Within r2SCAN, a (100)-oriented surface of SrV3O8 (strontium vanadium oxide) in C2/m (8.6 Å thick film) is found to have a largest spin moment on one atom of 0.599 μB. Within SevenNet-l3i5 (machine-learned potential), Cd incorporated on the In sublattice (4-fold site) in Sr-Pd-In compound Sr2Pd2In3 in C2/m (1 of 12 replaced) is found to have a substitution energy of 0.23 eV. ordered Cd0.75Zn0.25S in R3m was studied in Stillinger-Weber (force field), where its volume equals 23.4 Å³/atom. Within rev-vdW-DF2, a 2D sheet of WMo2O8 (tungsten molybdenum oxide) in P-3m1 (layer number N = 1) is found to have a cleavage energy of 0.44 J/m2. Within rVV10, a 2D sheet of ZnTe (zinc telluride) in R-3m (2-layer stack) is found to have an electron affinity of 4.55 eV. In the lab, ZnTe (cubic, F-43m) shows an electron affinity of 3.53 eV (298 K). A neutral Ag vacancy (site 5 of 6) in AuAg15In4 in P4/mmm (40-atom cell, from the pure elements) was studied in PET-OMAD-S (machine-learned potential), where its defect formation energy equals 0.76 eV. ordered PdIn0.5Al0.5(110) in P4/mmm (17.3 Å thick film) was studied in HSE06 (remark: doubtful), where its work function equals 4.61 eV. Within PBEsol, Co incorporated on the Mn sublattice in VMnGaC (vanadium manganese gallium carbide) in P-3m1 (1 of 8 replaced) is found to have a lattice constant a of 2.880 Å, a lattice constant c of 12.45 Å, a mean distance from the doped site to its 3 nearest neighbours of 1.957 Å and a change in volume per atom of -0.545 %. NpSeO5 in P21/m was studied in r2SCAN+D3(BJ), where its volume equals 14.8 Å³/atom. When NpSeO5 (P21/m) is measured, the volume is 15.07 Å³/atom (296 K, diffraction). IrSbP(010) in P21/c (9.3 Å thick film) was studied in LDA, where its work function equals 5.07 eV. Within PBEsol, stishovite (SiO2) is found to have a mean electronic relative permittivity of 3.466, a long-wavelength refractive index (mean over directions) of 1.862 and a birefringence (extraordinary less ordinary index) of 0.048. As measured, SiO2 (P42/mnm) has a refractive index of 1.812 (crystalline, 6-coordinated Si, at 589 nm, mean over crystal directions if anisotropic) and a size of the birefringence of 0.027 (stishovite, at 589 nm, uniaxial positive). As measured, SiO2 (amorphous) has an electronic permittivity of 2.13. Ti incorporated on the Cu sublattice in L1₁-ordered PtCu (1 of 16 replaced) was studied in rev-vdW-DF2, where its density of states within about 0.4 eV of the Fermi level equals 0.522 states/eV per atom. A neutral I vacancy (next to 1 Mg and 2 V) in a sheet of MgVI4 (36-atom cell) was studied in HSE06, where its ionization energy equals 4.47 eV. Within PBEsol, Sr2ZnGeN(010) in P21/m (5.6 Å thick film) is found to have a surface energy of 0.92 J/m2. Neutral interstitial O in BaVO2H in P4/mmm (simulation box of 30 atoms) was studied in HISS, where its net spin moment of the cell equals 12 μB and its largest spin moment on one atom equals 1.602 μB. Within PET-OMat-S (machine-learned potential), a neutral In vacancy (site 3 of 3) in ordered In0.375Ga0.5Al0.125N in R3m (48-atom cell, chemical potentials of the pure elements) is found to have a defect formation energy of 5.58 eV.